wulfenite (lead molybdenum oxide) [I41/a]; vdW-DF2; atomic volume: 16.5 Å3/atom [expt.: volume 14.88 Å³/atom (diffraction)]
SrMg2Sb2 [P-3m1], +1% biaxial strain in the (0001) plane; PET-OMat-S+D3(BJ) (machine-learned potential); E_strain: 1.670 meV/atom; ⟨σ_∥⟩ (tension positive): 0.889 GPa
Li3Al2 [R-3m]; DFT-PBEsol; DOS near E_F (about ±0.2 eV): 0.195 states/eV per atom; arithmetic mean of the Voigt and Reuss shear moduli: 36.16 GPa; Hill-averaged Young's modulus: 83.32 GPa; elastic stiffness coefficient c11: 115.7 GPa; elastic stiffness coefficient c12: 14.54 GPa; elastic stiffness coefficient c13: 2.99 GPa
indium monophosphide (InP), at 3 GPa; DFT-PBEsol; κ_l,avg (300 K): 58.16 W/mK; lattice thermal conductivity (κ_xx + κ_yy + κ_zz)/3 at 300 K with one isotope per element: 58.88 W/mK [expt.: InP (zincblende, F-43m): thermal conductivity 0.67 W/(cm K) (300 K, n-type, 7e15 to 2e17 cm-3, macrocrystalline)]